Simulation summary

compound	symmetry	case	functional	remark	highest zone-center phonon frequency [cm-1]	measured
MgSn4Se5	R-3m, No. 166	under biaxial strain of -0.5% in the (0001) plane	PBEsol	without LO-TO splitting	229	-
ilmenite LiNbO3	-	under biaxial strain of +1% in the (0001) plane	r2SCAN+D3(BJ)-ATM	without LO-TO splitting	783	unstrained LiNbO3 (R-3): highest zone-centre phonon 738 cm⁻¹ (powder, Raman scattering)
Al4Sb3Se	Pmm2, No. 25	cell parameters taken from Sc4Sb3Se	PBEsol	without LO-TO splitting	258	-
Ga4NP2As	Pmm2, No. 25	cell parameters taken from Ga4NP2Sb	PET-OMat-S (machine-learned potential)	without LO-TO splitting	421	-
Cs2SF4Cl2	I4/m, No. 87	-	PBEsol	without LO-TO splitting	485	-
Sc2RuCo	P4/mmm, No. 123	-	BEEF-vdW	without LO-TO splitting	311	-
Y6N3S2O	C2/m, No. 12	-	r2SCAN	without LO-TO splitting	441	-
Au2Te2Se	C2/m, No. 12	-	r2SCAN	without LO-TO splitting	127	-
Ge3C	P63mc, No. 186	-	HSE06	without LO-TO splitting	643	-
La3AlO	P4/mmm	-	MACE-MPA-0 (machine-learned potential)	without LO-TO splitting	248	-
ordered W0.5Mo0.5Rh	P4/mmm, No. 123	-	SOGGA	without LO-TO splitting	228	-
Zn2CoSn	P63/mmc, No. 194	-	HSE06	without LO-TO splitting	263	-
alpha-Ti	-	uniaxial strain ε = +0.5% along [11-20]	r2SCAN	without LO-TO splitting	170	-
ZrNbW2N4	Pmm2, No. 25	-	PET-OMat-S (machine-learned potential)	without LO-TO splitting	629	-
TaCrC	P3m1, No. 156	-	PET-OMat-S (machine-learned potential)	without LO-TO splitting	642	-
IrGe2	Pnnm	-	HSE06	without LO-TO splitting	279	-